ordered SnS1.5Se0.5 (space group P2/m), Bi_Se defect, on 1 of 4 sublattice sites | DFT (r2SCAN) (remark: doubtful) | total spin magnetic moment of the cell: 0.452 μB | largest local spin magnetic moment μ_spin: 0.153 μB
ordered W0.5Mo0.5S0.25Se1.75 (space group P3m1), vanadium substituting for W (site 2 of 2), on 1 of 6 sublattice sites | PBE+D3(BJ) | energy of substitution: -0.26 eV
Ta3WMo2 (space group Amm2), neutral W-on-Ta antisite (next to 4 Mo, 6 Ta and 4 W), 24-atom cell, from the pure elements | PET-OMAD-S (machine-learned potential) | ΔE_f: 0.08 eV
Rb2MnS2 (space group Ibam), Ba_Rb defect, 25% Ba doping | DFT-PBEsol | total spin magnetic moment of the cell: 9 μB | largest local spin magnetic moment μ_spin: 3.899 μB
α-tungsten silicide, (110) face, 11.3 Å thin film | DFT-PBEsol | average nearest-neighbor distance: 2.537 angstrom | slab thickness d between the centres of the outermost atoms: 9.151 angstrom | minimum interatomic distance: 2.496 angstrom
aluminium (space group Fm-3m), (001) face, 12.1 Å thin film | RPBE | theoretical bandgap energy: 0.00 eV [experiment: bulk Al (Fm-3m): band gap = 0 eV (a metal, no gap)]
Li4CdP2 (space group R-3m) | DFT-PBE | heat of formation: -0.56 eV per atom
Mo3CrN4 (space group P-3m1), (10-10) face, 9.7 Å thin film | DFT (r2SCAN) (remark: doubtful: it includes the strain energy of another functional's geometry) | surface energy: 2.18 J m-2
Fe2AlB2 (space group Cmmm) | DFT-PBEsol | length of lattice vector a: 2.895 angstrom | cell parameter along the b axis: 11.00 angstrom | unit-cell parameter c: 2.795 angstrom | mass density: 5.983 g/cm^3 | average nearest-neighbor distance: 1.996 angstrom | minimum interatomic distance: 1.743 angstrom [experiment: a = 2.926, b = 11.028, c = 2.866 Å (powder X-ray diffraction, on the paper's own axes)]
C15 YFe2, Lu_Y defect, on 1 of 8 sublattice sites | DFT-PBE | DOS within ~0.4 eV of E_F: 0.969 states/eV per atom | spin polarization near E_F: -22.44 % | total spin magnetic moment of the cell: 25.59 μB | largest local spin magnetic moment μ_spin: 1.929 μB
WMoO6 (space group Pmc21) | HSE06@PBE | theoretical bandgap energy: 2.96 eV
RuCo5 (space group P2/m) | DFT-PBE | minimum interatomic distance: 2.469 angstrom
Mg5In (space group P-62m), (10-10) face, 19.2 Å thin film | DFT-PBEsol | average nearest-neighbor distance: 3.110 angstrom | slab thickness d between the centres of the outermost atoms: 17.47 angstrom | minimum interatomic distance: 3.081 angstrom
ordered InP0.5As0.5 (space group Pmn21) | DFT-PBE | heat of formation: -0.25 eV per atom
H4FeMnO4 (space group P2/m), sheet, 1 layer | r²SCAN+rVV10 (remark: not the ground state) | magnetic moment: 0.90 μB/atom
Sn2GeSi (space group P3m1), neutral Sn-on-Ge antisite (next to 1 Ge and 3 Sn), 32-atom cell | DFT (LDA) | DOS within ~0.4 eV of E_F: 0.151 states/eV per atom
ordered Hf0.5Zr0.5O2 (space group Pc) | DFT-PBE | length of lattice vector a: 5.085 angstrom | cell parameter along the b axis: 5.304 angstrom | unit-cell parameter c: 5.114 angstrom
rutile tin(IV) oxide, (110) face, 13.5 Å thin film | DFT-PBEsol | surface energy: 1.14 J m-2
Ni2Cu3Al5 (space group Cm), Co_Ni defect (12-fold site), 16.7% Co doping | DFT (r2SCAN) | DOS within ~0.4 eV of E_F: 0.310 states/eV per atom
Ni3Ga2Sb2 (space group C2/m), (110) face, 7.3 Å thin film | MACE-MPA-0 (machine-learned potential) | surface energy: 0.91 J m-2
Zr4Co4BiSb3 (space group P-43m) | PET-OMat-S (machine-learned potential) | bulk modulus K: 117 GPa
Hf3SSe5 (space group Cm) | PET-OMat-S+D3(BJ) (machine-learned potential) | minimum optical phonon frequency ω_min at the Γ point (imaginary modes negative): 56.52 cm^-1
MgSnN2 (space group P3m1), (11-20) surface, 6.9 Å film | vdW-DF2 | CBM depth below vacuum: 4.89 eV
HfSnSi2O8 (space group I-4m2) | DFT-PBE | volume per atom: 11.1 A^3/atom
NaCl-type indium monophosphide, (001) face, 8.3 Å thin film | DFT (LDA) | electron work function: 5.05 eV [experiment: InP (zincblende, F-43m): work function = 4.65 eV (5e+15 carriers per cm³, 300 K, n-type, photoemission)]
Mg2AsCl (space group R3m), (11-20) face, 10.9 Å thin film | hybrid DFT (HSE06) | theoretical lowest direct band-gap energy E_dir: 1.444 eV
LiHg3 (space group P63/mmc), at a (0001) biaxial strain of +1.2% | DFT-PBEsol | length of lattice vector a: 6.318 angstrom | unit-cell parameter c: 4.713 angstrom [experiment: unstrained LiHg3 (Ni3Sn type, hexagonal, P63/mmc): a = 6.253, c = 4.804 Å]
ordered W0.5Mo0.5SSe (space group P3m1), Nb_W defect, on 1 of 4 sublattice sites | DFT-PBEsol (remark: doubtful: it includes the strain energy of another functional's geometry) | energy of substitution: -1.02 eV
Cd2ZnCl6 (space group C2/m), ultrathin sheet, 1L | PBEsol+D3(BJ) | CBM effective mass: 0.45 mₑ
nickel diantimonide (space group Pnnm), (010) face, 12.7 Å thin film | DFT (LDA) | electron work function: 4.71 eV
ordered In0.5Al0.25Ga0.25Sb (space group I-42m) | DFT-PBEsol | longitudinal wave velocity of the polycrystalline aggregate: 3.832 km/s | transverse sound velocity v_t of the polycrystalline aggregate: 2.126 km/s | Θ_D (elastic): 222.9 K
NiPd (space group R-3m), (11-20) surface, 8.1 Å film | DFT-PBE | surface energy: 1.67 J m-2